With DFT-HSE06, we obtain for Hf2Sn2O [P4/mmm] a ΔEf of -0.69 eV/atom.
With optB88-vdW, we obtain for Pb2GeSeTe2 [Imm2] (remark: doubtful: it includes the strain energy of another functional's geometry) a ΔEf of -0.35 eV/atom.
With SCAN, we obtain for Al₂SnSe [I4̄2d] (remark: doubtful: it includes the strain energy of another functional's geometry) a ΔEf of -0.28 eV/atom.
With MACE-MPA-0 (machine-learned potential), we obtain for Ta6Nb [R-3] a ΔEf of 0.00 eV/atom.
With rSCAN, we obtain for HfZrN2 [R-3m] a ΔEf of -2.02 eV/atom.
When Mo2N (phase not stated) is measured, the formation enthalpy is -19.5 kcal/mol (298.15 K, combustion calorimetry). Calculations on Mo₂N [P3̄1m] with LAK yield a ΔEf of -0.26 eV/atom.
With WC, we obtain for Cr2WRh9 [P-3m1] (remark: doubtful: it includes the strain energy of another functional's geometry) a ΔEf of -0.17 eV/atom.
With DFT-PBEsol, we obtain for ZrTa2N [P4/nmm] a ΔEf of -0.94 eV/atom.
With DFT (LDA), we obtain for CaMgYWO₆ [Cm] (remark: doubtful: it includes the strain energy of another functional's geometry) a ΔEf of -3.06 eV/atom.
Calculations on CaGa₂TiO₆ [R3] with MACE-MPA-0 (machine-learned potential) yield a ΔEf of -2.55 eV/atom.
Calculations on CuZn₂AlS₄ [I4̄2m] with DFT-r2SCAN yield a ΔEf of -0.99 eV/atom.
Calculations on ScLiO₂ [P6₃/mmc] with optB88-vdW yield a ΔEf of -3.20 eV/atom.
With PET-OMAD-S (machine-learned potential), we obtain for Rb₂SnHg₂Te₄ [C2/m] a ΔEf of -0.50 eV/atom.
With PET-OMat-S (machine-learned potential), we obtain for NbMoIr₂Al₄ [P4̄m2] a ΔEf of -0.41 eV/atom.
With DFT-HSE06, we obtain for CsAuCdTe₂ [Cmme] a ΔEf of -0.72 eV/atom.
Experimentally, NiB (Cmcm) has a formation enthalpy of -0.2384 eV/atom (quoted from thermochemical reference data). With DFT-PBEsol, we obtain for NiB [I4₁/amd] a ΔEf of -0.29 eV/atom.
With MACE-MPA-0+D3(BJ) (machine-learned potential), we obtain for PtSeSO₈ [Cm] a ΔEf of -0.87 eV/atom.
Calculations on ScZrGa [I4mm] with DFT-PBEsol yield a ΔEf of -0.42 eV/atom.
Calculations on InAl₂NP₂ [Imm2] with DFT-r2SCAN yield a ΔEf of -0.67 eV/atom.
Calculations on Ni₂AgGe [P4/mmm] with MACE-MPA-0 (machine-learned potential) yield a ΔEf of 0.01 eV/atom.
With DFT-r2SCAN, we obtain for Ni₃V₂O₈ [P1̄] a ΔEf of -1.86 eV/atom.
Calculations on Ti₂CN₄ [P3̄m1] with DFT-PBEsol yield a ΔEf of -0.94 eV/atom.
With DFT-r2SCAN, we obtain for RbLi2InBr5Cl [P1] a ΔEf of -1.67 eV/atom.
In experiments on GaSe (phase not stated), the formation enthalpy is -146.4 kJ/mol (298 K). Calculations on GaSe [Fm3̄m] with DFT-HSE06 yield a ΔEf of -0.39 eV/atom.
Calculations on Nb3IrNi2 [P4/mmm] with MS0 yield a ΔEf of -0.27 eV/atom.
With DFT-HSE06, we obtain for LiCl₃ [R3̄m] a ΔEf of -0.87 eV/atom.
With MACE-MPA-0 (machine-learned potential), we obtain for Li₂AuCuTe₂ [P6̄m2] a ΔEf of -0.43 eV/atom.
With DFT-PBEsol, we obtain for Cd₃HgS₂Se₂ [P3m1] a ΔEf of -0.50 eV/atom.
With DFT-r2SCAN, we obtain for Ru2Si3 [P63/mmc] a ΔEf of -0.30 eV/atom.
With DFT-r2SCAN, we obtain for Pb4Se2STe [Cm] a ΔEf of -0.63 eV/atom.
With rVV10, we obtain for Sc₂AsPS₈ [P1] a ΔEf of -0.96 eV/atom.
Calculations on Cd₄SSe₂Te [Pmm2] with DFT (LDA) yield a ΔEf of -0.51 eV/atom.